Calculated properties

The (100) facet of PtCuAl$_4$ (I422) (12.2 Å thick film) was studied in WC, where its work function φ equals 4.2 eV.
Within GGA-PBEsol, the (11-20) surface of Y2C electride (R-3m) (7.1 Å film) is found to have a work function φ of 2.8 eV. When Y2C (R-3m) is measured, the work function is 2.9 eV (polycrystal, photoelectron spectroscopy).
Within WC, the (110) surface of Ti (Fm-3m) (10.0 Å film) is found to have a work function φ of 2.7 eV. Experiment gives Ti (hcp, P63/mmc) a work function of 4.17 eV (298.15 K).
Within GGA-PBE, the (010) facet of TaNbWC$_3$ (Imm2) (4.4 Å thick film) is found to have a work function φ of 3.7 eV.
Within GGA-PBE, the (11-20) facet of NiAs-type vanadium monophosphide (11.0 Å thick film) is found to have a work function φ of 4.5 eV.
The (100) surface of D023 ZrAl3 (I4/mmm) (6.0 Å film) was studied in GGA-PBE, where its work function φ equals 4.3 eV. Experimentally, ZrAl3 (phase not stated) has a work function of 3.31 eV (1400 K, approximate).
A film with its surfaces parallel to the (111) planes of aluminium (thickness ~12 Å, Sn replacing the outermost Al atoms) was studied in PBE+D3, where its work function φ equals 3.9 eV.
The (100) facet of HgIn$_2$ (I4/mmm) (8.6 Å thick film) was studied in GGA-PBE, where its work function φ equals 3.6 eV.
Within r2SCAN meta-GGA, a film with its surfaces parallel to the (100) planes of bismuth arsenide (thickness ~11 Å, Sb replacing the outermost As atoms) is found to have a work function φ of 4.1 eV.
The (10-11) facet of hcp yttrium (5.4 Å thick film) was studied in vdW-DF-C09, where its work function φ equals 2.4 eV. When Y (P63/mmc) is measured, the work function is 3.1 eV (photoelectric measurement).
Within DFT-LDA, the (001) facet of Ir$_2$Co$_3$ (Immm) (19.4 Å thick film) is found to have a work function φ of 4.9 eV.
The (10-10) surface of Ni2Ge3 (P-3m1) (7.0 Å film) was studied in WC, where its work function φ equals 4.4 eV.
Within GGA-PBE, the (10-10) facet of tantalum mononitride (P6$_3$/mmc) (10.0 Å thick film) is found to have a work function φ of 4.3 eV. Experimentally, TaN (phase not stated) has a work function of 4.3 eV (film, approximate, gate metal).
Within RPBE, the (110) facet of VCo$_2$Sn (Fm-3m) (6.4 Å thick film) is found to have a work function φ of 4.3 eV.
A sheet of GeSSe (P3m1) (2 layers) was studied in revPBE+D3(BJ) (remark: doubtful), where its work function φ equals 6.1 eV.
A freestanding sheet of HfNb$_3$S$_8$ (P-3m1) (2-layer stack) was studied in PBE+D3(BJ), where its work function φ equals 5.4 eV.
Within GGA-PBEsol, the (100) surface of Mg2Hg (Pnma) (9.2 Å film) is found to have a work function φ of 3.6 eV.
Within GGA-PBEsol, the (100) facet of TiNbO$_4$ (I-4m2) (3.9 Å thick film) is found to have a work function φ of 4.0 eV.
The (010) facet of ordered Hf$_{0.5}$Ti$_{0.5}$Si (P2$_1$/m) (7.4 Å thick film) was studied in GGA-PBE, where its work function φ equals 3.7 eV.
Within GGA-PBE, a sheet of C (R-3m) (3 layers) is found to have a work function φ of 4.3 eV. Experiment gives C (single-layer graphene, P63/mmc) a work function of 4.57 eV (monolayer).
Within GGA-PBEsol, a film with its surfaces parallel to the (001) planes of indium metal (thickness ~12 Å, Mg replacing the outermost In atoms) is found to have a work function φ of 3.4 eV.
The (110) surface of PtCu (P4mm) (5.8 Å film) was studied in DFT-LDA, where its work function φ equals 5.7 eV.
Within r2SCAN meta-GGA, an As dopant on a S site in a sheet of TlGaSSe (doped with 25% arsenic) (remark: doubtful) is found to have a work function φ of 5.9 eV.
Within DFT-LDA, a freestanding sheet of MoAsI (R3m) (5-layer stack) (remark: doubtful) is found to have a work function φ of 5.6 eV.
Within r2SCAN meta-GGA, the (11-20) surface of CoAgCu (P3m1) (5.3 Å film) (remark: not the ground state) is found to have a work function φ of 4.3 eV.
A film with its surfaces parallel to the (001) planes of moly disilicide (thickness ~8 Å, Ge replacing the outermost Si atoms) was studied in rev-vdW-DF2, where its work function φ equals 4.8 eV.
The (11-20) facet of Hf$_2$Ti$_2$C$_3$N (R-3m) (6.3 Å thick film) was studied in GGA-PBEsol, where its work function φ equals 3.4 eV.
Within GGA-PBEsol, an As dopant on a S site (site 1 of 2) in a sheet of Hf$_3$S$_5$Se (doped with 20% arsenic) (remark: doubtful) is found to have a work function φ of 6.1 eV.
A film with its surfaces parallel to the (001) planes of calcium monosilicide (thickness ~10 Å, Ba replacing the outermost Ca atoms) was studied in r2SCAN+D4, where its work function φ equals 2.1 eV.
Within r2SCAN meta-GGA, a film with its surfaces parallel to the (11-20) planes of TiTaC (thickness ~9 Å, Al replacing the outermost Ta atoms) is found to have a work function φ of 3.8 eV.
Within PBE+D3, the (100) facet of barium monosilicide (Cmcm) (10.1 Å thick film) is found to have a work function φ of 2.8 eV.
The (11-20) facet of Ga$_2$CO (P3m1) (5.0 Å thick film) was studied in r2SCAN meta-GGA (remark: doubtful), where its work function φ equals 5.1 eV.